First-principles data

Task: estimate the PBEsol result for the (010) ordered Ta₀.₅Nb₀.₅ surface [Cmmm, #65] (slab thickness = 9.3 Å).
Answer: WF 4.8 eV

Q: What does r2SCAN give for the (010) surface of Ag2CuAl2 [Immm] (7.8 Å film)?
A: The WF is 4.3 eV.

Task: estimate the PBE result for the (100) MoFeAl surface [I4mm, #107] (slab thickness = 5.7 Å) (remark: doubtful).
Answer: WF 3.9 eV

Q: What does LDA give for a 2D sheet of GaSbTe₃ (remark: doubtful)?
A: The WF is 4.8 eV.

Q: What does LDA give for the (101̄1) Ca₂P surface [R3̄m, #166] (slab thickness = 14.2 Å)?
A: The WF is 2.8 eV.

As measured, Sn0.5Pb0.5S (alloy, orthorhombic layered (SnS type), Pnma) has a work function of 4.2 eV (film, (100) face, UPS).
Q: What does PBEsol give for the (110) surface of SnPbS2 [P4/mmm] (14.6 Å film)?
A: The WF is 3.7 eV.

Q: What does rev-vdW-DF2 give for a 2D sheet of CuSnO₂ [P4mm, #99] (thickness of 3 layers) (remark: doubtful)?
A: The WF is 5.4 eV.

Q: What does PBEsol give for the (112̄0) LiRh surface [P6̄m2, #187] (slab thickness = 7.9 Å)?
A: The WF is 3.5 eV.

Task: estimate the PBEsol result for a 2D sheet of TiSSe.
Answer: WF 5.5 eV

Task: estimate the LDA result for the (100) CaMn₂Ge₂ surface [I4/mmm, #139] (slab thickness = 5.9 Å).
Answer: WF 3.7 eV

Task: estimate the PBE+D3(BJ) result for a 2D sheet of NbWS₄ [Cm, #8] (1-layer).
Answer: WF 5.8 eV

Experiment gives FeB (Pnma) a work function of 3.6 eV.
Q: What does PBE give for a (001) slab of iron monoboride (FeB) [Cmcm, #63] (slab thickness = 7.4 Å)?
A: The WF is 5.0 eV.

Task: estimate the PBEsol result for the (010) Ti₃MoCN surface [Imm2, #44] (slab thickness = 4.2 Å).
Answer: WF 3.5 eV

Q: What does WC give for a 2D sheet of ordered PtS₀.₅Te₀.₅ (remark: doubtful)?
A: The WF is 4.6 eV.

Q: What does PBE give for the (010) surface of TiTaSi4 [Amm2] (5.3 Å film)?
A: The WF is 4.8 eV.

Task: estimate the r2SCAN+rVV10 result for a 2D sheet of GeBiSbSe₄ [R3m, #160] (thickness of 2 layers) (remark: doubtful).
Answer: WF 5.9 eV

Task: estimate the PBE result for the (010) TiMo surface [Cmmm, #65] (slab thickness = 14.0 Å).
Answer: WF 4.6 eV

Q: What does PBEsol give for the (110) L10 NiZn surface (slab thickness = 9.6 Å)?
A: The WF is 4.6 eV.

Q: What does LDA give for the (112̄0) ordered Ta₀.₅Nb₀.₅C surface [P6̄m2, #187] (slab thickness = 3.7 Å)?
A: The WF is 4.2 eV.

Q: What does PBE give for a (112̄0) thin film of molybdenum mononitride (MoN) (roughly 9 Å in thickness, outermost Mo sites occupied by W)?
A: The WF is 4.6 eV.

Q: What does AM05 give for a (100) film of TaZrN (about 8 Å thick)?
A: The WF is 3.3 eV.

Q: What does PBEsol give for the (010) Ta₃CN₂ surface [Amm2, #38] (slab thickness = 9.1 Å)?
A: The WF is 4.5 eV.

Q: What does PBE give for the (010) Ru₂Pt surface [Immm, #71] (slab thickness = 5.7 Å)?
A: The WF is 4.9 eV.

Task: estimate the r2SCAN result for the (100) PdNiGe surface [Pmn2₁, #31] (slab thickness = 3.9 Å).
Answer: WF 4.8 eV